PBEsol predicts that BaSrRuTiO6 (P4/nmm) has a density of states within about 0.4 eV of the Fermi level of 0.352 states/eV per atom, a spin polarisation near the Fermi level of 6.06 % and a largest spin moment on one atom of 0.417 μB. RPBE gives a sheet of Nb2SnMoS8 (+3.2% uniaxial strain along a shortest lattice vector) a density of states within about 0.2 eV of the Fermi level of 0.429 states/eV per atom. PBE0@PBE gives Al3B5N8 (Pmm2, No. 25) (under 3 GPa) a theoretical smallest direct gap of 5.083 eV. PBE gives the barium iron germanide BaFe9Ge2 (I4_1/amd, No. 141) an energy of formation of 0.1 eV per atom. GW (G0W0@PBE) gives ordered GaSe0.5S0.5 (P6_3mc, No. 186) ((0001) in-plane biaxial strain of -0.5%) a theoretical smallest direct gap of 2.413 eV. PBEsol gives ordered Sn0.2Si0.3Ge0.5 (C2, No. 5) (under uniaxial strain of -1% in the [100] direction) a theoretical smallest direct gap of 0.618 eV. PBE gives Ti2MnOs intermetallic (Fm-3m, No. 225) (under 3 GPa) a density of states within about 0.2 eV of the Fermi level of 0.648 states/eV per atom, a mean Fermi velocity of 4.352 10⁵ m/s, a spin polarisation near the Fermi level of -29.32 % and a largest spin moment on one atom of 0.686 μB. PET-OMat-S (machine-learned potential) gives PbSnNSb (P3m1, No. 156) a volume of 24 Å³ per atom. PBE+D3(BJ)+U predicts that NaCuSe (P4/nmm) (+2.4% biaxial strain in the (110) plane) has a theoretical band gap of 0.8 eV. rev-vdW-DF2 predicts that PbSiSe3 (R3m) (-1.6% biaxial strain in the (0001) plane) has a density of states within about 0.2 eV of the Fermi level of 0.202 states/eV per atom, an energy relative to the unstrained cell of 4.472 meV/atom and a mean in-plane stress, positive in tension of -1.830 GPa. PBEsol predicts that hexagonal close-packed aluminum ((0001) in-plane biaxial strain of -1%) (remark: without LO-TO splitting) has a top optical phonon of 297 cm⁻¹. PBE+D3(BJ) predicts that ordered GaTe0.25Se0.75 (P3m1, No. 156) (under biaxial strain of +2.4% in the (0001) plane, other dimensions fixed) has an energy relative to the unstrained cell of 9.550 meV/atom and a mean in-plane stress, positive in tension of 2.318 GPa. In the lab, ScN (rock salt, Fm-3m) shows a band gap of 1.2 eV (ARPES). r2SCAN predicts that h-scandium mononitride (P6_3/mmc, No. 194) has a theoretical band gap of 0.8 eV. optB88-vdW predicts that TlTi5S8 (C2/m) (-1.2% biaxial strain in the (001) plane) has a density of states within about 0.4 eV of the Fermi level of 0.615 states/eV per atom. r2SCAN predicts that fluorite-type cobalt disilicide (Fm-3m, No. 225) ((001) in-plane biaxial strain of -1.6%) has a density of states within about 0.2 eV of the Fermi level of 0.319 states/eV per atom, a mean Fermi velocity of 7.838 10⁵ m/s, an energy relative to the unstrained cell of 4.195 meV/atom and a mean in-plane stress, positive in tension of -3.454 GPa. HSE06@PBE predicts that the lead tin zirconium oxide Pb2SnZrO6 (Fm-3m, No. 225) has a theoretical smallest direct gap of 3.675 eV. PBE gives ordered Ta0.25Nb0.75C (Cmmm, No. 65) ((001) in-plane biaxial strain of -1%) a volume of 11 Å³ per atom. PET-MAD-S 1.6 (machine-learned potential) predicts that ordered Ta0.25Nb0.75P (Pmm2, No. 25) has a shear modulus (Hill average) of 98.74 GPa and a Young's modulus (Hill average) of 248.1 GPa. PBEsol+U gives the lanthanum ruthenium aluminum oxide La2RuAlO6 (Fm-3m, No. 225) a density of states within about 0.2 eV of the Fermi level of 0.429 states/eV per atom. PBEsol gives ordered ZnS0.5Se0.5 (P3m1, No. 156) (P3m1 configuration, 12% heteroatomic pairs) a volume of 21 Å³ per atom. revPBE predicts that Cd3HgO4 (Pm-3m) has a density of states within about 0.4 eV of the Fermi level of 0.083 states/eV per atom. Measurements on InGaO3 (β-Ga2O3 type, C2/m) find a band gap of 3.3 eV (approximate). GW (G0W0@PBE) gives the indium gallium oxide InGaO3 (R-3, No. 148) a theoretical band gap of 2.8 eV. PBE gives CrNbCN (P4/mmm) (remark: not the ground state) a net moment of 0.6 μB per atom. PET-OMAD-S (machine-learned potential) gives MoSiC2 (P63mc) (at 6 GPa) a volume of 11 Å³ per atom. r2SCAN predicts that hexagonal close-packed lutetium ((0001) in-plane biaxial strain of +2%) has a strain normal to the (0001) plane of -0.814 %. MACE-MPA-0 (machine-learned potential) predicts that zirconium oxide (P4_2/nmc, No. 137) ((001) in-plane biaxial strain of +3%) has an energy relative to the unstrained cell of 31.95 meV/atom and a mean in-plane stress, positive in tension of 14.03 GPa. PBE+U predicts that the rubidium cobalt fluoride Rb3Co2F7 (Fmm2, No. 42) has a volume of 16 Å³ per atom. PBE predicts that RuNiSi2 (P4/mmm) has a bulk modulus of 216 GPa. PBEsol predicts that the barium titanium tin oxide Ba2TiSnO6 (P4/mmm, No. 123) ((110) in-plane biaxial strain of +3%) has a lattice constant a of 5.768 Å, a lattice constant c of 4.195 Å, a density of 6.400 g/cm³, a mean distance to the nearest neighbour of 2.187 Å, a shortest distance from Sn to its first shell of neighbours of 2.048 Å and a longest distance from Sn to its first shell of neighbours of 2.143 Å. SevenNet-l3i5 (machine-learned potential) predicts that the hafnium cobalt boride HfCoB2 (I-4m2, No. 119) (remark: doubtful: it relaxed to a cell whose proportions differ from the given one's by over 8%) has a bulk modulus of 243 GPa. TPSS gives MnFeNi6 intermetallic (P4/mmm, No. 123) ((110) in-plane biaxial strain of +3.6%) a density of states within about 0.2 eV of the Fermi level of 0.672 states/eV per atom, a spin polarisation near the Fermi level of -42.39 % and a largest spin moment on one atom of 3.385 μB. PBEsol predicts that Pt2AuAg intermetallic (P2/m, No. 10) ((001) in-plane biaxial strain of +0.75%) has a density of states within about 0.2 eV of the Fermi level of 0.516 states/eV per atom, an energy relative to the unstrained cell of 1.940 meV/atom and a mean in-plane stress, positive in tension of 2.538 GPa.